DFT results

Crystal & Symmetry & Case & Functional & Result & experiment \\
\hline
cubic FeAl2O4 (ferrous aluminate) & Fd-3m & biaxially strained by +2.25% in the (001) plane & PET-OMat-S (machine-learned potential) & average volume per atom 10 Å^3/atom & unstrained FeAl2O4 (Fd-3m): volume 9.69 Å³/atom (diffraction) \\
rhombohedral AuSbAsCl & R3m & - & AM05 & density of electronic states g(E) within roughly 0.2 eV on either side of the Fermi level 0.664 states/eV per atom; average electron speed at the Fermi level 4.953 10⁵ m/s & - \\
LiPd & P-6m2 & +1.5% biaxial strain in the (10-10) plane & GGA-PBEsol & lowest optical phonon frequency at Γ (imaginary shown as negative) 172.5 cm⁻¹ & - \\
hexagonal Mg-Mn-Sn compound MgMn6Sn6 & P6/mmm & biaxially strained by -1.5% in the (0001) plane & MACE-MPA-0 (machine-learned potential) & average volume per atom 18 Å^3/atom & - \\